First-principles data

Within r²SCAN, Y2Zn2O5 (Pnma) is found to have a magnetization M of 0.00 Bohr magnetons per atom.

Within r²SCAN, Mo2N6W (Pm) is found to have a magnetization M of 0.00 Bohr magnetons per atom.

grossular garnet Al2Ca3O12Si3 was studied in r²SCAN, where its calculated electronic band gap equals 5.87 eV.

Within r2SCAN+rVV10, Al2AsBi (I-42d) is found to have a theoretical density of 5.23 g/cc, a formation energy with respect to competing phases of 44 meV/atom and an E_coh of 3.53 eV/atom.

Within GGA-PBEsol, Co2MgY (Pmma) is found to have an average volume per atom of 17.5 A^3/atom.

InMg3N3 (P2/m) was studied in r²SCAN, where its theoretical density equals 4.04 g/cc, its formation energy with respect to competing phases equals 55 meV/atom and its E_coh equals 3.76 eV/atom.

Within r²SCAN, C2Mo3Si (P63/mmc) is found to have a magnetization M of 0.00 Bohr magnetons per atom.

Within SCAN, BrF4K3SeZr (I4mm) is found to have an average volume per atom of 24.4 A^3/atom.

Within r²SCAN, C2Cr2Nb(01-12) (P-3m1) is found to have a work function φ of 4.11 eV.

Within r2SCANh, CaYAl2Ta4O12 (Pmmm) is found to have a magnetization M of 0.01 Bohr magnetons per atom.

chalcopyrite MgP2Sn was studied in r²SCAN, where its heat of formation equals -0.41 eV/atom.

Within r²SCAN, AlMgMn2 (Fm-3m) is found to have an energy gain ΔE of the spin-spiral (SS) state vs. the lowest collinear state of 0.0 meV per magnetic atom, a magnitude of the spin-spiral wave vector q of 0 ° per nm, a departure from collinearity between the closest mutually rotated neighbouring moments in the spiral of 0.00 degrees and a fractional lowering of the spin-twist energy by competing exchange of 50 %.

AlMgN4NbW(10-10) (P3m1) was studied in r²SCAN (remark: may be polar), where its surface energy per unit area equals 2.31 J/m2.

Within r²SCAN, Ba3O5Ru (P4/mmm) (without spin polarization) is found to have a heat of formation of -2.38 eV/atom.

Within r²SCAN, Na2O4Ru (Fddd) is found to have a largest site-resolved magnetic moment of 0.81 μ_B, a saturation magnetization of 0.00 T and an energy of the lowest non-ferromagnetic order relative to the ferromagnetic state of -7 meV per magnetic atom.

Within HSE06, CuLuO3 (Pnma) is found to have a K_HSE06 of 140 GPa, a shear modulus (HSE06) of 71 GPa and an elastic modulus E at the HSE06 level of 183 GPa.

Within r²SCAN, B2Co2LaNi6Y (P6/mmm) is found to have a heat of formation of -0.33 eV/atom.

Within r²SCAN, V4BeB4 (I4/mmm) is found to have a bulk modulus K of 250 GPa.

TaMoCrC (P63mc) was studied in r²SCAN, where its average volume per atom equals 14.1 A^3/atom.

Within r²SCAN, ZrFeAl4 (P4/mmm) (no spin) is found to have an average volume per atom of 15.2 A^3/atom.

Within r²SCAN, Be2H6Mg (P21) is found to have a magnetization M of 0.00 Bohr magnetons per atom.

Within r²SCAN, Al2O6SiZn (Imma) is found to have a heat of formation of -2.89 eV/atom.

N3NiTi2V2 (P21/m) was studied in r²SCAN, where its theoretical density equals 6.18 g/cc, its formation energy with respect to competing phases equals 40 meV/atom, its E_coh equals 6.07 eV/atom and its electronic density of states at the Fermi level N(EF) equals 0.47 per eV per atom.

Experiment gives LaCo2B2 (I4/mmm) a band gap of 0 eV (metallic, no gap). LaCo2B2 (I4/mmm) (double counting: fixed, bands: r2scan, kelvin: 600) was studied in r2SCAN+DMFT at 600 K with a fixed double counting, paramagnetic, where its Eg (DMFT, paramagnetic) equals 0.0 eV, its DMFT mass enhancement 1/Z equals 1.13, its coefficient of the T-linear electronic heat capacity per formula unit in DMFT equals 5.2 mJ/(mol K²), its largest long-lived local moment along one axis in paramagnetic DMFT equals 0.05 μ_B and its maximum DMFT instantaneous local moment √⟨m_z²⟩ equals 1.39 μ_B.